With HSE06 hybrid DFT, we obtain for NaLiLu2O4 (space group R-3m) a calculated smallest direct gap of 5.88 eV, a D_calc of 7.43 g/cm³ and a decomposition energy ΔE_d (compound minus competing phases) of 46 meV per atom.
With r2SCAN meta-GGA, we obtain for NaAlGeO4 (space group Pnma) (no spin) a calculated band-gap energy of 3.8 eV.
Calculations on Cs3CuO3 (space group Cmcm) (bands: r2scan, kelvin: 600) with r²SCAN+DMFT on the frontier bands at 600 K yield an instantaneous local magnetic moment along one axis from DMFT on the frontier bands of 1.98 μ_B.
With r²SCAN+rVV10, we obtain for LiCrVSe3 (space group R-3) a maximum local moment m_max of 2.72 μ_B, a μ_0M_s of 0.00 T and an energy by which FM order is favored over the best competing order of -35 meV per magnetic atom.
With r2SCAN meta-GGA, we obtain for GdMgSn (space group I4/mmm) a magnetic moment of 0.0 Bohr magnetons per atom.
Experiment gives SnBr2 (Pnma) a density of 4.923 g/cm³ and a cohesive energy of 2.71 eV per atom (heats of formation). Calculations on SnBr2 (space group I41/amd) with r²SCAN+rVV10 yield a D_calc of 4.45 g/cm³ and a cohesive energy of 2.91 eV/atom.
Calculations on MgSc2S4 thiospinel (spin-unpolarized) with DFT (PBE) yield a formation energy per atom of -1.8 eV/atom.
With r²SCAN0, we obtain for LiClO4 (space group Pnma) a calculated band-gap energy of 9.9 eV.
Calculations on KCaH3 (space group Pnma) with DFT (PBE) yield a mean atomic volume of 18 Å³ per atom.
With r2SCAN meta-GGA, we obtain for TiTaGaC (space group R3m) a formation energy per atom of -0.7 eV/atom.
Calculations on LiScO2 (space group R-3m) with r2SCAN meta-GGA yield a magnetic moment of 0.0 Bohr magnetons per atom.
With an optimally tuned hybrid (PBE-based), we obtain for NaBiO2 (space group C2/c) a tuned fraction of short-range exact exchange of 21.1 % and a spatial spread of the Wannier orbital on which the hybrid functional is tuned of 1.05 Å².
With r2SCAN meta-GGA, we obtain for Ba2HfO4 (space group I4/mmm) a D_calc of 7.34 g/cm³ and a cohesive energy of 6.54 eV/atom.
Calculations on Bi2GeO5 (space group Cmc21) with HSE06 hybrid DFT yield a formation energy per atom of -1.4 eV/atom.
With r²SCAN linear response, Monte Carlo, we obtain for cubanite (CuFe2S3) (space group Pnma) a linear-response Néel temperature T_N of 1041 K.
Calculations on Ba3Np2Hf2O13 (space group I4/mmm) with r2SCAN meta-GGA yield a formation energy per atom of -3.3 eV/atom.
With r²SCAN+rVV10, we obtain for Tl2Cl3 (space group R-3) a magnetic moment of 0.0 Bohr magnetons per atom.
With r²SCAN+rVV10, we obtain for Tl2PbCdSe4 (space group I-42m) a mean atomic volume of 28 Å³ per atom.
With DFT (PBE), we obtain for CeMgAg2 (space group Fm-3m) a maximum local moment m_max of 0.81 μ_B, a μ_0M_s of 0.00 T, a magnitude of the spin polarization at the Fermi level of 0.0 % and an energy by which FM order is favored over the best competing order of -8 meV per magnetic atom.
With r²SCAN+U, we obtain for Ac2NiFeO6 (space group Fm-3m) a maximum local moment m_max of 3.73 μ_B, a μ_0M_s of 0.57 T, a magnitude of the spin polarization at the Fermi level of 100 % and an energy by which FM order is favored over the best competing order of 42 meV per magnetic atom.
With r2SCAN meta-GGA, we obtain for URhGa2 (space group Cmcm) a formation energy per atom of -0.6 eV/atom.
With r²SCAN+rVV10, we obtain for Ca2MgS3 (space group P-3m1) a magnetic moment of 0.0 Bohr magnetons per atom.
With r2SCAN meta-GGA, we obtain for Rb2HgO2 (space group I4/mmm) a bulk elastic modulus of 29 GPa.
Measurements on BaFe2S3 (Cmcm) find a volume of 21.70 Å³/atom (diffraction). With r²SCAN+rVV10, we obtain for BaFe2S3 (space group Cmcm) a mean atomic volume of 22 Å³ per atom.
With HSE06 hybrid DFT, we obtain for thortveitite-type Mg2As2O7 a magnetic moment of 0.0 Bohr magnetons per atom.
Calculations on Tl2CdGeTe4 (space group I-42m) with r2SCAN meta-GGA yield a D_calc of 6.97 g/cm³ and a decomposition energy ΔE_d (compound minus competing phases) of -6 meV per atom.
With DFT (PBE), we obtain for Cs2NaYCl6 (space group Fm-3m) a calculated band-gap energy of 5.1 eV.
Calculations on TlBaBiSnTe5 (space group Cmc21) with r²SCAN+rVV10 yield a decomposition energy ΔE_d (compound minus competing phases) of 27 meV per atom.
Calculations on SmCd2Ga2 (space group Pmma) with DFT (PBEsol) yield a ΔE(f → empty bands) in the Hubbard-I limit of 5.7 eV.
Calculations on Li3BO3 (space group R3m) (ion: Li, by: vacancy, directions: 1) with r²SCAN (on a learned potential's structures, which DFT didn't relax again where its forces were small, with any size correction from that potential's own relaxations) yield an E_m(V_Li) of 0.09 eV.
With r²SCAN+D4, we obtain for LuBiO2Se (space group P21/m) a D_calc of 8.87 g/cm³ and a decomposition energy ΔE_d (compound minus competing phases) of 119 meV per atom.
Calculations on KFeO2 (space group Ima2) with r²SCAN+U yield a max. AM spin splitting of 0.29 eV, an average altermagnetic spin splitting of 0.047 eV and an energy of the lowest non-altermagnetic order relative to the lowest altermagnetic order of 81.5 meV per magnetic atom.